Calculated properties

compound & symmetry & system & theory & remark & cell volume per atom [Å³ per atom] & measured \\
\hline
Ba$_2$ZrTiO$_6$ & Pmm2 & (001) biaxial strain, ε = -1% & rigid-ion Morse (force field) & doubtful & 13.7 & - \\
Pb$_2$Si$_2$CGe$_3$ & Cmm2 & - & LDA & - & 22.0 & - \\
CsLuHf$_2$O$_6$ & Pmm2 & - & PBEsol & - & 14.7 & - \\
MgHf$_2$O$_5$ & Cmcm & - & LAK & - & 13.3 & - \\
Cs$_6$CoZnCl$_{10}$ & I-42m & -0.8% [110] uniaxial strain & PBEsol & - & 32.9 & - \\
BaMn3V4O12 & P1 & - & PBE+U & - & 11.1 & - \\
AgCuS (silver copper sulfide) & Cmcm & +1.2% [100] uniaxial strain & PBEsol & - & 17.6 & unstrained AgCuS (Cmcm): volume 18.00 Å³/atom (diffraction) \\
YAlSe$_3$ & Imma & - & PBEsol & - & 22.9 & - \\
MgZn$_2$O$_3$ & P3m1 & at 4 GPa & PBE & - & 11.9 & - \\
Si$_3$GeSn$_2$ & I-4m2 & - & PBEsol & - & 25.0 & - \\
MgZn$_6$O$_7$ & C2/m & - & rigid-ion Morse (force field) & - & 9.1 & - \\
delta-gallium selenide & P6$_3$mc & - & rev-vdW-DF2 & - & 25.0 & volume 24.41 Å³/atom (diffraction) \\
rocksalt barium sulfide & - & - & PBEsol & - & 31.9 & volume 32.58 Å³/atom (diffraction) \\
Ge$_3$SiO$_8$ & P2/m & - & PET-MAD-S 1.6+D3(BJ) (machine-learned potential) & - & 8.9 & - \\
TaRe & Cmmm & +0.5% [010] uniaxial strain & LDA & - & 15.6 & - \\
WMo2 & P-3m1 & +2.4% biaxial strain in the (0001) plane & r²SCAN & - & 16.2 & - \\